* Na2S (space group #194): r2SCAN volume 20.1 Å³ per atom; vs observed: Na2S (Fm-3m): volume 23.39 Å³/atom (diffraction)
* TlOCl (space group #166): r2SCAN+rVV10 volume 18.8 Å³ per atom
* HfW (space group #221): PBE volume 18.6 Å³ per atom
* CaZnSi (space group P63/mmc): r2SCAN volume 21.1 Å³ per atom
* TiNiCu (space group #107): r2SCAN volume 12.6 Å³ per atom
* cubic SrVO3: r2SCAN volume 11.3 Å³ per atom; vs observed: volume 11.35 Å³/atom (diffraction)
* TlLaI4 (space group #12): r2SCAN+rVV10 volume 46.0 Å³ per atom
* CoIr6Al (space group #225): r2SCAN volume 13.8 Å³ per atom
* Be4Al5B11O28 (space group #1): r2SCAN volume 8.3 Å³ per atom
* ZrIr2 (space group #62): r2SCAN volume 16.3 Å³ per atom; vs observed: ZrIr2 (Fd-3m): volume 16.61 Å³/atom (diffraction)
* Ba3Cu2As2F2 (space group #166): r2SCAN volume 23.4 Å³ per atom
* ZrGeSb (space group I4/mmm): r2SCAN+rVV10 volume 21.0 Å³ per atom
* Ru3ZnGaAl3 (space group #99): r2SCAN volume 13.6 Å³ per atom
* LaLuAl2O6 (space group #146): r2SCAN volume 10.5 Å³ per atom
* ordered Sn0.5Si0.5O2 (space group #63): r2SCAN+rVV10 volume 11.6 Å³ per atom
* Mg3Pt2AuIn3 (space group #189): r2SCAN volume 19.2 Å³ per atom
* SrSn2Br6 (space group #12): rev-vdW-DF2 volume 32.4 Å³ per atom
* Ac4Sb3 (space group #220): r2SCAN volume 36.6 Å³ per atom
* Th2Os2Pb (space group #65): r2SCAN volume 24.4 Å³ per atom
* AgSb2Te4 (space group R-3m): r2SCAN+rVV10 volume 29.9 Å³ per atom
* LiTiBi (space group #129): r2SCAN+rVV10 volume 21.8 Å³ per atom
* MoAs (space group P-6m2): r2SCAN volume 16.1 Å³ per atom
* Y2O2Se (space group #164): r2SCAN volume 17.3 Å³ per atom
* MgZr2N3 (space group #71): r2SCAN volume 11.6 Å³ per atom
* Ti3Mo2Si3 (space group #193): r2SCAN volume 15.0 Å³ per atom
* pyrochlore La2Zr2O7: r2SCAN volume 14.4 Å³ per atom; vs observed: volume 14.35 Å³/atom (diffraction)
* Ni2ZnGe (space group #4): r2SCAN volume 12.2 Å³ per atom
* ilmenite-type CuVO3 (space group #148): r2SCAN+rVV10 volume 9.8 Å³ per atom
* BaIr2As2 (space group #139): r2SCAN volume 21.5 Å³ per atom
* CaI2 (space group #166): r2SCAN+rVV10 volume 40.4 Å³ per atom
* YZn2 (space group Imma): PBEsol volume 19.1 Å³ per atom
* Tb2Mo4Al3C3 (space group #12): r2SCAN volume 15.1 Å³ per atom